Simulation summary

## CdSe, (110) film, about 13 Å thick
DFT-PBE results
CBM depth below vacuum: 4.59 eV

## rutile TiO2 (100) in No. 136, slab thickness = 13.9 Å
DFT-r2SCAN results
CBM depth below vacuum: 5.40 eV
observed: TiO2 (rutile, P42/mnm): electron affinity = 3.9 eV (approximate)

## Bi2Te3 in No. 166, isolated sheet, 3-layer slab
r²SCAN+D3(BJ) results
CBM depth below vacuum: 4.34 eV
observed: Bi2Te3 (R-3m): electron affinity = 5.2 eV

## GaAl4As5 in Imm2, (100) surface, 4.0 Å film
DFT-PBE results
CBM depth below vacuum: 3.66 eV

## WZ AlAs (10-10), slab thickness = 3.5 Å
DFT-r2SCAN results
CBM depth below vacuum: 2.98 eV
observed: AlAs (zincblende, F-43m): electron affinity = 3.5 eV (298 K)

## PtSe2, isolated sheet
HSE06@PBE results
CBM depth below vacuum: 4.16 eV

## ordered Sn0.25Si0.75 (100) in No. 42, 8.1 Å layer with hydrogen surface passivation
HSE06@PBE results
CBM depth below vacuum: 3.29 eV

## orthorhombic MgGeN2 in Pna21, (010) surface, 16.6 Å film
PBE+D3 results
CBM depth below vacuum: 2.98 eV

## ordered Mg0.5Cd0.5S0.5Te0.5 (11-20) in No. 160, slab thickness = 4.3 Å
DFT (LDA) results
CBM depth below vacuum: 3.40 eV

## Cs2GeF6 in Fm-3m, (110) surface, 6.5 Å film
MS2 results
CBM depth below vacuum: 1.64 eV

## ordered Mg0.5Zn0.5Se (10-10) in No. 186, slab thickness = 7.2 Å
DFT (LDA) results
CBM depth below vacuum: 4.70 eV

## MnP2GeSe6 in No. 5, isolated sheet, 1-layer
DFT-PBE results
CBM depth below vacuum: 4.33 eV

## TiGeO4 (001) in No. 113, slab thickness = 17.6 Å
DFT-PBE results
CBM depth below vacuum: 4.16 eV

## ZnSn3O4 in I4mm, sheet, 3 layers
r²SCAN+D3(BJ)-ATM results
remark: doubtful
CBM depth below vacuum: 3.90 eV

## Janus PtSSe in No. 156, isolated sheet, 1-layer
PBE+D3(BJ) results
remark: doubtful
CBM depth below vacuum: 4.07 eV

## monoclinic ZrO2 in P21/c, (010) surface, 5.2 Å film
HSE06@PBE results
CBM depth below vacuum: 1.37 eV
observed: ZrO2 (phase not stated): electron affinity = 2.5 eV

## BiSb3Se2Te4 in No. 6, isolated sheet, 2-layer slab
PBE+D3(BJ) results
CBM depth below vacuum: 4.39 eV

## Cd2AsCl (11-20) in No. 156, slab thickness = 8.9 Å
PBEsol+D3(BJ) results
CBM depth below vacuum: 4.41 eV

## trigonal Te (0001) in No. 152, slab thickness = 11.9 Å
DFT-PBE results
CBM depth below vacuum: 5.27 eV
observed: Te (P3121): electron affinity = 4.6 eV

## GaAlO3 in R3m, sheet, 1 layer
DFT (LDA) results
remark: doubtful
CBM depth below vacuum: 7.42 eV

## GaGeTe in R-3m, sheet, 2 layers
PBE+D3(BJ) results
CBM depth below vacuum: 4.14 eV

## ordered In0.5Ga0.5Te in No. 6, isolated sheet, 1-layer
PBE+D3(BJ) results
CBM depth below vacuum: 3.88 eV

## orthorhombic GeSe, isolated sheet, 2-layer slab
DFT (LDA) results
CBM depth below vacuum: 3.83 eV
observed: GeSe (Pnma): electron affinity = 4.27 eV (ionisation energy less the band gap)

## Li2O in Fm-3m, (110) surface, 14.7 Å film
PW91 results
CBM depth below vacuum: 1.46 eV

## Al2TeSe, Bi substituting for Se in a sheet, 1 in 12
DFT-PBE results
remark: doubtful
CBM depth below vacuum: 4.86 eV

## HfSiO4 (100) in No. 113, slab thickness = 9.0 Å
DFT-PBE results
CBM depth below vacuum: 2.57 eV

## ordered In0.5Al0.5Se, isolated sheet
HSE06@PBE results
CBM depth below vacuum: 3.88 eV

## Bi3Sb3Se3Te5S, sheet
DFT (LDA) results
remark: doubtful
CBM depth below vacuum: 4.58 eV

## PtS2 in No. 164, isolated sheet, 1-layer
optB88-vdW results
CBM depth below vacuum: 4.91 eV

## ordered As2Se1.5S1.5, isolated sheet
DFT-PBEsol results
remark: doubtful
CBM depth below vacuum: 3.74 eV

## β-Si3N4 (0001), slab thickness = 5.9 Å
DFT-PBEsol results
CBM depth below vacuum: 3.90 eV
observed: Si3N4 (amorphous): electron affinity = 2.1 eV

## ordered Mg0.5Hg0.5Se0.5Te0.5 (11-20) in No. 160, slab thickness = 8.9 Å
DFT-PBE results
CBM depth below vacuum: 3.97 eV